| Compound | Symmetry | System | lab value | Functional | Result |
|---|---|---|---|---|---|
| rhombohedral lutetium orthoaluminate | #161 | - | LuAlO3 (Pnma): density = 8.4 g/cm³ (298 K, Ce-activated) | PBEsol | density 8.344 g/cm³; mean distance to the nearest neighbour 1.930 Å; lattice constant a 5.188 Å; lattice constant c 12.80 Å; mean distance from the Lu site to its 6 nearest neighbours 2.249 Å |
| Ge5S7Se3 | P3m1 | - | - | PBE+D3(BJ) | density 4.510 g/cm³; mean distance to the nearest neighbour 2.460 Å; lattice constant a 3.465 Å; lattice constant c 29.19 Å; mean distance from the Ge site to its 6 nearest neighbours 2.463 Å |
| hexagonal MnCdAsCl | #187 | - | - | PBE+D3(BJ) | density 4.691 g/cm³; mean distance to the nearest neighbour 2.622 Å; lattice constant a 4.542 Å; lattice constant c 5.502 Å; mean distance from the Mn site to its first shell of neighbours 2.622 Å |
| tetragonal Fe₂BiLaO₆ | #123 | - | - | PBEsol | density 8.364 g/cm³; mean distance to the nearest neighbour 2.059 Å; lattice constant a 3.807 Å; lattice constant c 7.611 Å; mean distance from the La site to its 6 nearest neighbours 2.688 Å |
| La2Sb | I4/mmm | - | density = 6.87 g/cm³ (298 K, X-ray density), a = 4.629, c = 18.098 Å (diffraction) | PBEsol | density 7.048 g/cm³; mean distance to the nearest neighbour 3.277 Å; lattice constant a 4.572 Å; lattice constant c 18.01 Å; mean distance from the La site to its first shell of neighbours 3.555 Å |
| orthorhombic indium(II) selenide | #58 | - | InSe (phase not stated): density = 5.55 g/cm³ | PBEsol | density 6.303 g/cm³; mean distance to the nearest neighbour 2.646 Å; lattice constant a 4.468 Å; lattice constant b 11.06 Å; lattice constant c 4.133 Å; mean distance from the Se site to its 3 nearest neighbours 2.692 Å |
| hexagonal WSnS₂Se₂ | #187 | - | - | PBE+D3(BJ) | density 6.999 g/cm³; mean distance to the nearest neighbour 2.609 Å; lattice constant a 3.307 Å; lattice constant c 13.14 Å; mean distance from the Sn site to its 6 nearest neighbours 2.775 Å |
| trigonal WSeTe | #156 | - | - | rev-vdW-DF2 | density 9.399 g/cm³; mean distance to the nearest neighbour 2.623 Å; lattice constant a 3.396 Å; lattice constant c 6.907 Å; mean distance from the W site to its 6 nearest neighbours 2.658 Å |
| zinc-blende Si₀.₅Ge₀.₅ | - | - | - | PBEsol | density 3.936 g/cm³; mean distance to the nearest neighbour 2.399 Å; lattice constant a 5.539 Å; shortest distance from Si to another atom 2.399 Å |
| hexagonal caesium nickel chloride | #194 | - | a = 7.119, c = 5.909 Å (100 K, diffraction) | PBEsol | density 3.897 g/cm³; mean distance to the nearest neighbour 2.605 Å; lattice constant a 7.084 Å; lattice constant c 5.844 Å; mean distance from the Ni site to its 6 nearest neighbours 2.370 Å |
| rhombohedral Sn₂Cu₃Co₃ | #166 | - | - | PBE | density 9.104 g/cm³; mean distance to the nearest neighbour 2.535 Å; lattice constant a 4.296 Å; lattice constant c 20.71 Å; mean distance from the Co site to its 8 nearest neighbours 2.593 Å |
| tetragonal Ta₂W | #139 | - | - | PBEsol | density 17.84 g/cm³; mean distance to the nearest neighbour 2.771 Å; lattice constant a 3.225 Å; lattice constant c 9.771 Å; mean distance from the Ta site to its 8 nearest neighbours 2.819 Å |
| trigonal MoLiP₂O₈ | #143 | - | - | PBE | density 2.560 g/cm³; mean distance to the nearest neighbour 1.589 Å; lattice constant a 5.004 Å; lattice constant c 8.759 Å; shortest distance from Mo to another atom 1.943 Å |
| monoclinic Ta₂PAsS₆ | #8 | - | - | PBE+D3(BJ) | density 5.539 g/cm³; mean distance to the nearest neighbour 2.243 Å; lattice constant a 5.801 Å; lattice constant b 11.21 Å; lattice constant c 6.405 Å; β of the conventional cell 108.2 ° |
| trigonal Al₂SnCuS₅ | #156 | - | - | rev-vdW-DF2 | density 3.965 g/cm³; mean distance to the nearest neighbour 2.450 Å; lattice constant a 3.579 Å; lattice constant c 14.98 Å; mean distance from the Sn site to its 6 nearest neighbours 2.764 Å |
| trigonal MoTiN | #156 | - | - | PBEsol | density 7.304 g/cm³; mean distance to the nearest neighbour 2.065 Å; lattice constant a 2.993 Å; lattice constant c 4.625 Å; mean distance from the N site to its 6 nearest neighbours 2.074 Å |
| K3As | Fm-3m | +1% biaxial strain in the (110) plane | unstrained K3As (P63/mmc): density = 2.14 g/cm³ | PBEsol | density 2.426 g/cm³; mean distance to the nearest neighbour 3.476 Å; shortest distance from K to its first shell of neighbours 3.473 Å; longest distance from K to its first shell of neighbours 3.519 Å; strain normal to the (110) plane -0.476 % |
| rhombohedral AlScGaInS₆ | #146 | - | - | PBEsol | density 3.841 g/cm³; mean distance to the nearest neighbour 2.430 Å; lattice constant a 6.272 Å; lattice constant c 17.09 Å; mean distance from the S site to its 4 nearest neighbours 2.518 Å |
| orthorhombic ordered HfTa₀.₅Nb₀.₅C₂ | #65 | - | - | PBE | density 11.91 g/cm³; mean distance to the nearest neighbour 2.272 Å |
| hexagonal Sn₂Fe₃Cr₃ | #187 | - | - | PBEsol | density 8.592 g/cm³; mean distance to the nearest neighbour 2.443 Å; lattice constant a 5.405 Å; lattice constant c 4.285 Å; mean distance from the Cr site to its 12 nearest neighbours 2.666 Å |
| alpha-AlHO₂ | - | - | density = 3.4 g/cm³ (diaspore), a = 9.421, b = 2.845, c = 4.401 Å (diffraction, on the paper's own axes) | PBE | density 3.293 g/cm³; mean distance to the nearest neighbour 1.385 Å; lattice constant a 9.504 Å; lattice constant b 2.872 Å; lattice constant c 4.433 Å; mean distance from the Al site to its 6 nearest neighbours 1.934 Å |
| monoclinic AlB₄N₄As | #8 | - | - | rev-vdW-DF2 | density 2.791 g/cm³; mean distance to the nearest neighbour 1.519 Å; lattice constant a 16.66 Å; lattice constant b 2.670 Å; lattice constant c 5.478 Å; β of the conventional cell 100.8 ° |
| orthorhombic CrW₂O₉ | #65 | - | - | PBEsol | density 5.461 g/cm³; mean distance to the nearest neighbour 1.850 Å; lattice constant a 7.381 Å; lattice constant b 12.35 Å; lattice constant c 3.762 Å; mean distance from the Cr site to its 6 nearest neighbours 1.823 Å |
| orthorhombic BiTlO₃ | #57 | - | - | PBEsol | density 8.881 g/cm³; mean distance to the nearest neighbour 2.119 Å; lattice constant a 6.265 Å; lattice constant b 10.50 Å; lattice constant c 5.243 Å; mean distance from the Bi site to its 4 nearest neighbours 2.038 Å |
| WNi | R-3m | - | - | PBEsol | density 15.09 g/cm³; mean distance to the nearest neighbour 2.647 Å; lattice constant a 2.678 Å; lattice constant c 12.89 Å; mean distance from the W site to its 12 nearest neighbours 2.663 Å |
| tetragonal SnNiAg | #139 | - | - | PBEsol | density 9.603 g/cm³; mean distance to the nearest neighbour 2.596 Å; lattice constant a 3.785 Å; lattice constant c 13.77 Å; mean distance from the Ni site to its 9 nearest neighbours 2.690 Å |
| orthorhombic Pb₄AuPd₃K₄ | #21 | - | - | PBEsol | density 8.114 g/cm³; mean distance to the nearest neighbour 2.924 Å; lattice constant a 9.314 Å; lattice constant b 11.60 Å; lattice constant c 5.686 Å; mean distance from the K site to its 15 nearest neighbours 3.581 Å |
| Mn5Si3-type pentaniobium trisilicide | - | - | density = 7.05 g/cm³ (hexagonal, stabilized by carbon, nitrogen and boron), a = 7.536, c = 5.248 Å (γ, Mn5Si3 type (D88)) | LDA | density 7.259 g/cm³; mean distance to the nearest neighbour 2.580 Å; lattice constant a 7.470 Å; lattice constant c 5.196 Å; mean distance from the Nb site to its first shell of neighbours 2.658 Å |
| orthorhombic VMg₃N₃ | #63 | - | - | PBEsol | density 3.332 g/cm³; mean distance to the nearest neighbour 1.951 Å; lattice constant a 7.739 Å; lattice constant b 9.617 Å; lattice constant c 4.443 Å; mean distance from the Mg site to its 5 nearest neighbours 2.276 Å |
| rhombohedral GaCuF₄ | #166 | - | - | PBEsol | density 5.354 g/cm³; mean distance to the nearest neighbour 2.042 Å; lattice constant a 3.658 Å; lattice constant c 16.80 Å; mean distance from the Ga site to its 8 nearest neighbours 2.090 Å |
| MgCu2-type Zn₂Zr | - | - | density = 7.16 g/cm³ (cubic), a = 7.396 Å (MgCu2 (C15) type, at 35 at.% Zr) | PBEsol | density 7.650 g/cm³; mean distance to the nearest neighbour 2.721 Å; lattice constant a 7.278 Å; mean distance from the Zn site to its 6 nearest neighbours 2.573 Å |
| BiTaO4 | Cmmm | - | BiTaO4 (phase not stated): density = 9.149 g/cm³ (from XRD lattice parameters) | PBE | density 8.647 g/cm³; mean distance to the nearest neighbour 2.057 Å; lattice constant a 7.254 Å; lattice constant b 7.396 Å; lattice constant c 3.250 Å; mean distance from the Bi site to its 6 nearest neighbours 2.359 Å |